formula & symmetry & system & expt. & theory & remark & volume [Å³/atom] \\
\hline
tetragonal strontium aluminum tantalum oxide SrAl2TaO6 & P4/mmm & under 2 GPa & - & LDA+SOC & - & 9.5 \\
tetragonal lead zirconium ruthenium oxide Pb2ZrRuO6 & P4mm & - & - & MACE-MPA-0 (machine-learned potential) & - & 14.1 \\
fcc titanium & - & - & Ti (P63/mmc): volume = 17.64 Å³/atom (diffraction) & GGA-PBE & - & 17.3 \\
orthorhombic indium gallium arsenide In2Ga3As5 & Imm2 & under biaxial strain of -2.4% in the (001) plane & - & r²SCAN & - & 24.3 \\
orthorhombic barium titanium tin oxide Ba3Ti2SnO9 & Cmmm & - & - & GGA-PBE & - & 13.6 \\
rhombohedral Ni2Cu3 intermetallic & R-3m & uniaxially strained by +3% along [0001] & - & GGA-PBEsol & - & 11.0 \\
tetragonal HfPtSiP & P4/nmm & - & - & PET-OMAD-S (machine-learned potential) & - & 15.6 \\
Sn & Pm-3m & at 8 GPa & Sn (I41/amd) at ambient pressure: volume = 27.05 Å³/atom (diffraction) & SCAN & - & 25.4 \\
hexagonal La2O2S & P-3m1 & - & volume = 19.70 Å³/atom (diffraction) & RPBE & - & 20.6 \\
rhombohedral gadolinium gallium boride GdGa3B3 & R3m & - & - & MACE-MPA-0 (machine-learned potential) & - & 17.3 \\
orthorhombic nickel digermanide & Cmce & under biaxial strain of +1% in the (001) plane & - & GGA-PBEsol & - & 14.9 \\
wurtzite zinc telluride & - & - & volume = 27.59 Å³/atom (diffraction) & PBE+D3(BJ) & - & 28.5 \\
orthorhombic CrW3C2N2 & Fmm2 & under biaxial strain of +2.4% in the (001) plane & - & SevenNet-0 (machine-learned potential) & - & 10.3 \\
monoclinic iridium platinum nickel silicide IrPtNi2Si4 & Pm & under biaxial strain of +1% in the (100) plane & - & MACE-MPA-0 (machine-learned potential) & - & 13.8 \\
hexagonal lithium chromium oxide Li8CrO6 & P63cm & - & - & PBE+U & - & 9.6 \\
Hg3P2 & Pn-3m & - & - & GGA-PBE & - & 25.8 \\
MgCdHF3 & Cmcm & +1.5% biaxial strain in the (001) plane & - & PET-OMat-S (machine-learned potential) & - & 13.3 \\
Cd3ZnTe4 & Cm & -3% biaxial strain in the (001) plane & - & DFT-LDA & - & 31.2 \\
tetragonal scandium gallium aluminum nitride ScGa2AlN4 & P-42m & - & - & SevenNet-l3i5 (machine-learned potential) & - & 12.2 \\
orthorhombic Mg2Sb3AsO12 & Cmm2 & - & - & SCAN & - & 10.7 \\
hexagonal PtAg intermetallic & P63/mmc & - & - & PET-OMat-S (machine-learned potential) & - & 16.4 \\
Ruddlesden–Popper Ca3Mn2O7 & Cmc21 & uniaxially strained by -1.5% along [001] & unstrained Ca3Mn2O7 (Cmc21): volume = 11.10 Å³/atom (298 K, diffraction) & GGA-PBEsol & - & 10.9 \\
cubic manganese(IV) oxide & Fm-3m & - & MnO2 (P42/mnm): volume = 9.30 Å³/atom (diffraction) & DFT-LDA & doubtful & 7.8 \\
monoclinic SrC2N2S2 & C2/c & under biaxial strain of -3% in the (001) plane & unstrained SrC2N2S2 (C2/c): volume = 19.12 Å³/atom (diffraction) & PET-OMAD-S (machine-learned potential) & - & 17.9 \\